DFT results

hexagonal Al3AuCa3Ge2 in P-62m; PET-OMat-S (machine-learned potential); elastic constant C44: 59.45 GPa; Poisson's ratio (Hill average): 0.182; longitudinal speed of sound in a polycrystal: 5.194 km/s; transverse speed of sound in a polycrystal: 3.240 km/s; elastic Debye temperature: 384.7 K
tetragonal MgLaAsO in P4/nmm; DFT-r2SCAN (remark: without LO-TO splitting); highest zone-center phonon: 423 cm⁻¹
orthorhombic MgAgLa2 in Amm2, using the Sr2AgMg cell parameters; PBEsol+SOC; density of states within about 0.2 eV of the Fermi level: 1.813 states/eV per atom
rhombohedral SnRu2Mn in R-3m, using the MnRu2Ga cell parameters; DFT-PBEsol; density of states within about 0.4 eV of the Fermi level: 0.588 states/eV per atom; highest zone-centre vibration of the computed cell: 294.3 cm⁻¹; largest spin moment on one atom: 2.958 μB; vs experimental value: unstrained SnRu2Mn (Fm-3m): ordered moment = 3.4 μB (for Mn, 15 K, neutron powder diffraction)
Ba3SrBi2In2S10 in Cm; DFT-r2SCAN; volume: 27.2 Å³ per atom
Sc2SbTe in P-6m2, on the lattice of Sc2SbSe; DFT-PBEsol; density of states within about 0.2 eV of the Fermi level: 0.512 states/eV per atom; mean Fermi velocity: 4.431 10⁵ m/s; Drude plasma energy (mean over directions): 3.588 eV; Drude plasma energy (in the basal plane): 3.545 eV; Drude plasma energy (along c): 3.673 eV; resistivity times mean free path, ρλ (mean over directions): 18.94 10⁻¹⁶ Ω m²
triclinic Hg3Sb2I2 in P-1; rVV10 (remark: doubtful: it relaxed to a cell whose proportions differ from the given one's by over 8%); formation energy: -0.24 eV per atom
monoclinic Hg2OTe in Cm; DFT-HSE06; density of states within about 0.4 eV of the Fermi level: 0.070 states/eV per atom
Ba2AgCuTe2F2 in P-4m2, at 4 GPa; DFT-r2SCAN; calculated smallest direct gap: 1.641 eV
SrIn2Se4 in I422, on the lattice of CaIn2Se4; DFT-r2SCAN; static dielectric constant: 11.7
InAl4P4As in R3m, +2% uniaxial strain along [1-100], other dimensions held; DFT-r2SCAN; energy relative to the unstrained cell: 4.073 meV/atom; uniaxial stress, positive in tension: 2.932 GPa
trigonal InSiS3 in P-31m; r2SCAN+D4; volume: 22.0 Å³ per atom
rhombohedral strontium nitride bromide (Sr2NBr) in R3m; PET-OMat-S (machine-learned potential); bulk modulus: 42 GPa
orthorhombic Ni3Pd2CrP3 in Amm2; SevenNet-l3i5 (machine-learned potential); bulk modulus: 196 GPa
orthorhombic zirconium disilicide (ZrSi2) in Cmmm; mBEEF; volume: 16.7 Å³ per atom; vs experimental value: ZrSi2 (Cmcm): volume = 16.79 Å³/atom (diffraction)
rhombohedral PZO in R3c; DFT-PBEsol; bulk modulus: 113 GPa; vs experimental value: PbZrO3 (Pbam): bulk modulus = 102 GPa
orthorhombic In3CuLa4 in Pmm2, uniaxially strained by +0.5% along [010]; PET-OMat-S (machine-learned potential); lowest optical phonon at the zone centre (negative if imaginary): 22.02 cm⁻¹
orthorhombic CuIrSc in Cmcm; r2SCAN+D3(BJ)-ATM; volume: 15.8 Å³ per atom
rhombohedral In2MgGeO6 in R-3; SevenNet-l3i5 (machine-learned potential); elastic constant C44: 61.84 GPa; Poisson's ratio (Hill average): 0.254; longitudinal speed of sound in a polycrystal: 6.073 km/s; transverse speed of sound in a polycrystal: 3.487 km/s; elastic Debye temperature: 511.4 K
orthorhombic HgMgS2 in Pmc21; r2SCAN+D3(BJ)-ATM; mean electronic relative permittivity: 5.474; long-wavelength refractive index (mean over directions): 2.340
hexagonal magnesia (MgO) in P63mc; DFT-PBEsol (remark: without LO-TO splitting); highest zone-center phonon: 681 cm⁻¹; vs experimental value: MgO (rocksalt, Fm-3m): highest zone-centre phonon = 396 cm⁻¹ (single crystal, 300 K, infrared spectroscopic ellipsometry)
rhombohedral Ni4CaO8 in R-3m, under biaxial strain of +1.5% in the (0001) plane; DFT-r2SCAN; volume: 12.1 Å³ per atom
tetragonal BiZrSc in P4/nmm; rVV10; formation energy: -0.44 eV per atom
MgCdZn4O6 in Pmm2; DFT-PBEsol; volume: 12.4 Å³ per atom
monoclinic As2SSe2 in C2/m; HSE06+D3(BJ); formation energy: -0.14 eV per atom
CrB-type NiHf; DFT (LDA); volume: 15.2 Å³ per atom
ScGa2Al2N5 in R3m, -0.5% biaxial strain in the (0001) plane; PET-OMat-S (machine-learned potential); energy relative to the unstrained cell: 0.740 meV/atom; mean in-plane stress, positive in tension: -1.982 GPa
trigonal GeSnS3Te in P3m1, under biaxial strain of -1.5% in the (0001) plane; r2SCAN+D3(BJ) (remark: doubtful); energy relative to the unstrained cell: 4.668 meV/atom
cubic InZnAuSc in F-43m; SCAN+rVV10; density of states within about 0.2 eV of the Fermi level: 0.281 states/eV per atom; mean Fermi velocity: 8.817 10⁵ m/s
cubic Ni4RhTa in F-43m; DFT-PBEsol; volume: 11.8 Å³ per atom
Cd3Sn3S2Se4 in P-3m1, on the lattice of Pb3Sn3S2Se4; DFT-r2SCAN; lowest optical phonon at the zone centre (negative if imaginary): -92.19 cm⁻¹
tetragonal Be2SeTe in P-4m2; DFT-HSE06; calculated band gap: 2.65 eV